{"compound": "ClF₃", "space_group": "Cmc2₁, No. 36", "method": "HSE06+D3(BJ)", "calculated E_gap [eV]": 4.51}
{"compound": "GaIn₃BAs₅", "space_group": "Cm, No. 8", "method": "DFT-r2SCAN", "enthalpy of formation [eV atom⁻¹]": -0.21}
{"compound": "Rb3ScBr6", "space_group": "R-3", "method": "DFT-PBEsol", "ε(0)": 6.6}
{"compound": "W3MoN4", "space_group": "P-6m2", "method": "DFT (LDA)", "density of states within about 0.2 eV of the Fermi energy [states/eV per atom]": 0.492}
{"compound": "Cs₂FeGeTe₄", "space_group": "I-42m, No. 121", "method": "r²SCAN+rVV10", "enthalpy of formation [eV atom⁻¹]": -0.61}
{"compound": "TiPd₂", "space_group": "I4/mmm, No. 139", "system": "-3% [001] uniaxial strain", "method": "SOGGA11", "remark": "without LO-TO splitting", "ω_max(Γ) [cm^-1]": 203}
{"compound": "MgTe", "space_group": "P4₂/mnm, No. 136", "system": "external pressure of 4 GPa", "method": "PBEsol+D3(BJ)", "remark": "doubtful: the result may have an error that comes from the set-up or the analysis", "calculated smallest direct gap [eV]": 0.471, "experiment": "MgTe (F-43m) at ambient pressure: band gap 3.5 eV (quoted in the Experimental column of Table 1)"}
{"compound": "Heusler ZrPd₂In", "method": "revTPSS", "density of states within about 0.2 eV of the Fermi energy [states/eV per atom]": 0.672, "average band velocity magnitude at EF [10⁵ m/s]": 3.895}
{"compound": "antiperovskite Ca3SnO", "space_group": "Pm-3m", "system": "+1.5% biaxial strain in the (111) plane", "method": "DFT-HSE06", "atomic volume [Å³/atom]": 23.1, "experiment": "unstrained Ca3SnO (Pm-3m): volume 22.59 Å³/atom (diffraction)"}
{"compound": "cubic perovskite LaFeO₃", "method": "MS-PBEl", "atomic volume [Å³/atom]": 11.7, "experiment": "LaFeO3 (Pnma): volume 12.10 Å³/atom (50 K, diffraction)"}
{"compound": "Ba₃OSe₂", "space_group": "P-3m1, No. 164", "method": "WC", "orientationally averaged effective hole mass (harmonic average) [m₀]": 0.546}
{"compound": "Lu2InGaN4", "space_group": "Amm2", "method": "r²SCAN+D3(BJ)-ATM", "orientationally averaged effective hole mass (harmonic average) [m₀]": 1.167}
{"compound": "Ge5C3", "space_group": "R3m", "system": "on the lattice of Si5C3", "method": "DFT-r2SCAN", "wavenumber of the lowest-lying optical phonon at the Brillouin zone centre (negative if imaginary) [cm^-1]": 25.89}
{"compound": "LiBO₂", "space_group": "Cc, No. 9", "method": "DFT (LDA)", "remark": "doubtful: it includes the strain energy of another functional's geometry", "enthalpy of formation [eV atom⁻¹]": -2.62, "experiment": "LiBO2 (P21/c): formation enthalpy -1019.2 kJ/mol, or -2.6409 eV/atom (298.15 K)"}
{"compound": "Zr₆IrPd", "space_group": "I4/mmm, No. 139", "method": "DFT-r2SCAN", "electrical resistivity at 300 K [μΩ·cm]": 58.0}
{"compound": "Ba₃Se₂Te", "space_group": "P-3m1, No. 164", "method": "DD-RSH-CAM", "calculated smallest direct gap [eV]": 3.216}
{"compound": "Y₂GaAlN₄", "space_group": "I-4, No. 82", "method": "SCAN", "remark": "doubtful", "CBM effective mass [m₀]": 0.70}
{"compound": "CaSiTeO₆", "space_group": "P-6c2, No. 188", "method": "DFT-PBEsol", "atomic volume [Å³/atom]": 11.9}
{"compound": "B19 VPt", "space_group": "Pmma", "system": "-0.8% uniaxial strain along [010]", "method": "MEAM (force field)", "energy difference ΔE with respect to the unstrained lattice [meV atom⁻¹]": 1.394, "σ (uniaxial, tension positive) [GPa]": -3.671}
{"compound": "Ba₂Cu₂HfSe₄S", "space_group": "Cm, No. 8", "method": "HISS", "atomic volume [Å³/atom]": 24.8}
{"compound": "SrAg₂GaIn", "space_group": "Imm2, No. 44", "method": "DFT-PBEsol", "enthalpy of formation [eV atom⁻¹]": -0.31}
{"compound": "InAl₂NAs₂", "space_group": "P3m1, No. 156", "method": "SCAN0", "calculated smallest direct gap [eV]": 0.979}
{"compound": "NiCu₃Al₂", "space_group": "Cmmm, No. 65", "method": "vdW-DF3-opt2", "atomic volume [Å³/atom]": 12.2}
{"compound": "Cu₃AsS₄", "space_group": "P-43m, No. 215", "system": "biaxial ε∥ = +1%, (111) plane", "method": "mBEEF", "density of states within about 0.2 eV of the Fermi energy [states/eV per atom]": 0.329, "energy difference ΔE with respect to the unstrained lattice [meV atom⁻¹]": 1.122, "⟨σ∥⟩ (tension positive) [GPa]": 1.835}